Computed values

Within HSE06, tetragonal Ag1 Cu2 Ga1 S4 [I4̄2m] is found to have a calculated energy gap of 0.00 eV.

BaVSbO6 [P-31c] was studied in HSE06, where its calculated energy gap equals 3.15 eV.

Within HSE06, monoclinic Cs2 F3 Li1 [C2/m] is found to have a calculated energy gap of 8.02 eV.

CaZn(SO4)2 [P-3] was studied in HSE06, where its calculated energy gap equals 7.27 eV.

orthorhombic Cs3 Sb2 Sc1 [Ibam] was studied in HSE06, where its calculated energy gap equals 1.32 eV.

LiVO(AsO4) [Pnma] was studied in HSE06, where its calculated energy gap equals 3.47 eV.

RbNaAuAs [P21/m] was studied in r²SCAN+rVV10, where its calculated energy gap equals 0.74 eV.

Within HSE06, trigonal O6 Pt1 Se1 Sr1 [P312] is found to have a calculated energy gap of 4.04 eV.

Within r²SCAN+rVV10, rhombohedral La2 Rh1 Si1 [R3m] is found to have a calculated energy gap of 0.00 eV.

In experiments on InAs0.50Sb0.50 (alloy, zinc blende, F-43m), the band gap is 0.11 eV (film, 5 K, magneto-infrared transmission). Within HSE06, tetragonal As1 In2 Sb1 [P4̄m2] is found to have a calculated energy gap of 0.14 eV.

monoclinic Ba1 C1 I2 N2 Sr1 [Cm] was studied in HSE06, where its calculated energy gap equals 4.70 eV.

Within HSE06, orthorhombic Cu3 Ga2 Mn1 Se6 [Fdd2] is found to have a calculated energy gap of 0.00 eV.

Within r²SCAN+rVV10, orthorhombic Ba2 K1 P5 [Cmc2₁] is found to have a calculated energy gap of 0.70 eV.

Within r2SCAN, tetragonal Fe2 Nb1 Sc1 [P4/mmm] is found to have a calculated energy gap of 0.00 eV.

Within HSE06, monoclinic Ag3 Ge1 Rb1 S4 [P2₁/m] is found to have a calculated energy gap of 2.27 eV.

Within r²SCAN+rVV10, Cs2NbSCl5 [I4mm] is found to have a calculated energy gap of 2.16 eV.

Within HSE06, C6H4Cl2CoN2 [Pnma] is found to have a calculated energy gap of 3.60 eV.

monoclinic As1 Cl1 F6 Hg1 [C2] was studied in HSE06, where its calculated energy gap equals 3.68 eV.

monoclinic Ca3 Ga3 Ru1 [C2/m] was studied in r2SCAN, where its calculated energy gap equals 0.00 eV.

triclinic C₉H₁₈Cu₂N₇ [P1̄] was studied in HSE06, where its calculated energy gap equals 3.56 eV.

tetragonal Au1 Ca1 Ge1 Pd1 [P4/nmm] was studied in r2SCAN, where its calculated energy gap equals 0.00 eV.

Within HSE06, trigonal Cl1 I2 Rb3 [P3̄m1] is found to have a calculated energy gap of 4.90 eV.

Within HSE06, Fr2TiF5 [Pmmm] is found to have a calculated energy gap of 3.15 eV.

orthorhombic Ag1 Cs1 La2 Se4 [Cmcm] was studied in HSE06, where its calculated energy gap equals 2.12 eV.